| crystal | symmetry | case | lab value | functional | remark | result |
|---|---|---|---|---|---|---|
| NbSSe | R3m, #160 | - | - | HSE06+D3(BJ) | - | DOS near EF (about ±0.2 eV) 0.701 states/eV per atom |
| W₅Co | Cmmm, #65 | - | - | DFT-LDA | - | DOS near EF (about ±0.2 eV) 0.917 states/eV per atom; spin polarisation in the vicinity of the Fermi level -32.80 %; maximum spin magnetic moment on a single atom 1.031 μ_B |
| CuB₂SiO₆ | R3̄, #148 | - | - | DFT (r2SCAN) | - | DOS near EF (about ±0.2 eV) 0.506 states/eV per atom; spin polarisation in the vicinity of the Fermi level -100 %; maximum spin magnetic moment on a single atom 0.707 μ_B |
| Co₄CuAl₅ | R3̄m, #166 | +2% (0001) biaxial strain | - | DFT (PBEsol) | - | DOS near EF (about ±0.2 eV) 0.585 states/eV per atom; elastic strain energy 11.28 meV atom⁻¹; mean in-plane stress σ∥ (positive = tensile) 7.526 GPa |
| LaW₂Si₂C | P4/mmm, #123 | - | - | r2SCAN+rVV10 | - | DOS near EF (about ±0.2 eV) 0.373 states/eV per atom |
| MoCu | R3̄m, #166 | - | - | optB88-vdW | - | DOS near EF (about ±0.2 eV) 0.735 states/eV per atom; mean Fermi speed 5.917 10⁵ m/s |
| MnP-type vanadium monosulfide | - | ε = +1.6% along [100], all other strain components zero | - | DFT (r2SCAN) | - | DOS near EF (about ±0.2 eV) 0.907 states/eV per atom |
| Ni₂Ag₂Sn₃ | Amm2, #38 | - | - | vdW-DF2 | - | DOS near EF (about ±0.2 eV) 0.644 states/eV per atom |
| Y₂FeNiGe₄ | Amm2, #38 | - | - | HISS | - | DOS near EF (about ±0.2 eV) 0.253 states/eV per atom |
| Ta₆FeSb₂ | P6̄2m, #189 | - | - | HISS | - | DOS near EF (about ±0.2 eV) 0.389 states/eV per atom |
| Cu8AgAu | P2/m | - | - | HSE03 | - | DOS near EF (about ±0.2 eV) 0.232 states/eV per atom |
| Pu₂Pt₂Ga | P4/mbm, #127 | - | - | DFT (r2SCAN) | not the ground state | DOS near EF (about ±0.2 eV) 1.185 states/eV per atom; spin polarisation in the vicinity of the Fermi level 48.54 %; maximum spin magnetic moment on a single atom 4.706 μ_B |
| rutile tungsten dioxide | - | at a pressure of 4.5 GPa | - | DFT (r2SCAN) | - | DOS near EF (about ±0.2 eV) 0.287 states/eV per atom |
| Ni2CuAl4 | R3m | - | - | r2SCAN+rVV10 | - | DOS near EF (about ±0.2 eV) 0.423 states/eV per atom |
| Ru₂AgCu₅ | P3m1, #156 | uniaxial strain ε = +3% along [0001] | - | MS-B86bl | - | DOS near EF (about ±0.2 eV) 0.751 states/eV per atom; elastic strain energy 6.251 meV atom⁻¹; stress along the uniaxial loading direction (positive for tension) 6.574 GPa |
| Ca₂Ni₃P | R3̄m, #166 | - | - | MS0 | - | DOS near EF (about ±0.2 eV) 0.537 states/eV per atom |
| gamma′-tetracobalt nitride | - | at a pressure of 16 GPa | Co4N (Pm-3m): ordered moment 1.48 μB (film, for Co, 300 K, XMCD) | DFT-LDA | - | DOS near EF (about ±0.2 eV) 1.433 states/eV per atom; spin polarisation in the vicinity of the Fermi level -66.69 %; maximum spin magnetic moment on a single atom 1.813 μ_B |
| Ru₃NiAl₄ | Cmmm, #65 | uniaxial strain ε = +0.8% along [001] | - | DFT (PBEsol) | - | DOS near EF (about ±0.2 eV) 0.531 states/eV per atom; elastic strain energy 0.572 meV atom⁻¹; stress along the uniaxial loading direction (positive for tension) 1.852 GPa |
| Zr₄FeAl₂O | P3̄m1, #164 | constrained to the Ti₄FeAl₂O lattice | - | DFT (r2SCAN) | - | DOS near EF (about ±0.2 eV) 0.662 states/eV per atom |
| L12 ScIr₃ | - | - | - | rSCAN | - | DOS near EF (about ±0.2 eV) 0.983 states/eV per atom; mean Fermi speed 4.075 10⁵ m/s |
| Mg₂B₃ | C2/m, #12 | - | - | rSCAN | - | DOS near EF (about ±0.2 eV) 0.397 states/eV per atom |
| Ta₂WGe₂ | P4/mbm, #127 | under biaxial strain of +3% in the (001) plane, other dimensions fixed | - | LDA (VWN) | - | DOS near EF (about ±0.2 eV) 0.621 states/eV per atom |
| Ba₂IrPtSe₆ | Fm3̄m, #225 | at a pressure of 6 GPa | - | hybrid DFT (HSE06) | - | DOS near EF (about ±0.2 eV) 0.687 states/eV per atom |
| Ta₄AuC₂As | P6̄m2, #187 | - | - | optB86b-vdW | - | DOS near EF (about ±0.2 eV) 0.363 states/eV per atom |
| Rh₈AgAu | P2/m, #10 | - | - | DFT (r2SCAN) | - | DOS near EF (about ±0.2 eV) 1.214 states/eV per atom; VRH shear modulus G 106.3 GPa; aggregate Young's modulus Y (VRH) 277.2 GPa; isotropic Poisson ratio (VRH) 0.303; polycrystalline longitudinal sound velocity 5.383 km s⁻¹; vt (polycrystal) 2.859 km s⁻¹ |
| VCrMnGe | F4̄3m, #216 | - | - | DFT (PBEsol) | doubtful | DOS near EF (about ±0.2 eV) 0.800 states/eV per atom; mean Fermi speed 2.023 10⁵ m/s; spin polarisation in the vicinity of the Fermi level -70.37 %; maximum spin magnetic moment on a single atom 1.284 μ_B |
| gamma-TiCu | P4/nmm, #129 | +1.5% [110]/[001] shear strain | - | DFT (PBEsol) | - | DOS near EF (about ±0.2 eV) 0.603 states/eV per atom; mean Fermi speed 3.876 10⁵ m/s; elastic strain energy 0.941 meV atom⁻¹; shear component of the stress tensor 1.450 GPa |
| Ni₃Cu₅ | P4mm, #99 | - | - | DFT (r2SCAN) | - | DOS near EF (about ±0.2 eV) 0.827 states/eV per atom |
| Mg₃ScTe₄ | Cmmm, #65 | constrained to the Mg₃YTe₄ lattice | - | PBEsol+SOC | - | DOS near EF (about ±0.2 eV) 0.570 states/eV per atom |
| Sc₄Po₃Te | Pm3̄m, #221 | - | - | DFT (r2SCAN) | - | DOS near EF (about ±0.2 eV) 0.863 states/eV per atom; VRH shear modulus G 24.58 GPa; aggregate Young's modulus Y (VRH) 64.88 GPa; c11 137.9 GPa; c12 21.04 GPa; c44 12.54 GPa |
| TiNb4Mo | F-43m | on the lattice of TiV4Mo | - | AM05 | - | DOS near EF (about ±0.2 eV) 0.707 states/eV per atom |
| AuRh7 | Fm-3m | +2.4% uniaxial strain along [110], other dimensions held | - | DFT (r2SCAN) | - | DOS near EF (about ±0.2 eV) 1.655 states/eV per atom; stress along the uniaxial loading direction (positive for tension) 9.256 GPa |